First-principles data

Crystal  Symmetry  Functional  Remark  Bandgap calculated with G0W0 [eV]  experimental value
DyVO4  I41/amd  G0W0 from r²SCAN  4f levels left out  5.21  band gap = 3.65 eV (powder, diffuse reflectance)